DFT results

BeKSb (P6_3/mmc, #194) was studied in PBEsol, where its formation energy equals -0.22 eV/atom.
Ta5NbC6 (P-6) was studied in PBE, where its formation energy equals -0.15 eV/atom.
Within PBEsol, CuScSTe (Pmm2, #25) is found to have a formation energy of -0.97 eV/atom.
Mn2BaO4 (Cmcm, #63) was studied in PBE+U, where its formation energy equals -2.27 eV/atom.
Within RPBE, NaLaSn2O6 (I-42m) (remark: doubtful: it includes the strain energy of another functional's geometry) is found to have a formation energy of -1.89 eV/atom.
paraelectric NbLiO3 (R-3c, #167) was studied in WC (remark: doubtful: it includes the strain energy of another functional's geometry), where its formation energy equals -2.62 eV/atom. Measurements on NbLiO3 (rhombohedral, R3c) find a formation enthalpy of -1342 kJ/mol, or -2.782 eV/atom (powder, 298 K, oxide melt solution calorimetry with thermochemical cycle).
Within rev-vdW-DF2, In2BeSiC2 (P-6m2, #187) is found to have a formation energy of 0.44 eV/atom.
NbRuN2 (P4/mmm, #123) was studied in SevenNet-l3i5 (machine-learned potential), where its formation energy equals -0.04 eV/atom.
Within PW91, AlIn3Sb4 (P3m1, #156) (remark: doubtful: it includes the strain energy of another functional's geometry) is found to have a formation energy of -0.11 eV/atom.
Pt2Te2SeS (P3m1, #156) was studied in r2SCAN+rVV10 (remark: doubtful: it includes the strain energy of another functional's geometry), where its formation energy equals -0.41 eV/atom.
Within LDA, SnHfPb2O6 (P4mm, #99) (remark: doubtful: it includes the strain energy of another functional's geometry) is found to have a formation energy of -2.29 eV/atom.
Within PBEsol, Cd3Sn2MgO6 (P4mm) (remark: doubtful: it includes the strain energy of another functional's geometry) is found to have a formation energy of -1.11 eV/atom.
Within r2SCAN+SOC, K2PdAgF6 (Fm-3m) (remark: doubtful: it includes the strain energy of another functional's geometry) is found to have a formation energy of -2.09 eV/atom.
PbSnTl2I6 (P4/m, #83) was studied in PBEsol, where its formation energy equals -0.68 eV/atom.
Within PBEsol, HfGe3Si2N8 (Pm) is found to have a formation energy of -0.67 eV/atom.
ZrSiC2 (P6_3mc, #186) was studied in LAK (remark: doubtful: it includes the strain energy of another functional's geometry), where its formation energy equals -0.08 eV/atom.
SrHfCo2Ga10 (Pmmm) was studied in LDA, where its formation energy equals -0.38 eV/atom.
Within PBEsol, Zr3CaBa2O9 (Cmmm, #65) is found to have a formation energy of -3.31 eV/atom.
SnSiTe2F2 (Pmn21) was studied in PBE+D2 (remark: doubtful: it includes the strain energy of another functional's geometry), where its formation energy equals -1.23 eV/atom.
Ir4GeSi3 (R3, #146) was studied in PET-OMat-S (machine-learned potential), where its formation energy equals -0.46 eV/atom.
Within PET-OMat-S (machine-learned potential), Al2Hf3Ti3C4 (P-3m1, #164) is found to have a formation energy of -0.80 eV/atom.
HgIn2Te4 (Aem2) was studied in r2SCAN, where its formation energy equals -0.40 eV/atom.
Within PBE, gamma-AlTi is found to have a formation energy of -0.41 eV/atom. Experimentally, AlTi (P4/mmm) has a formation enthalpy of -72.7 kJ/mol.
Zn2CdMgO4 (I4/mmm, #139) was studied in PBE+D3, where its formation energy equals -1.67 eV/atom.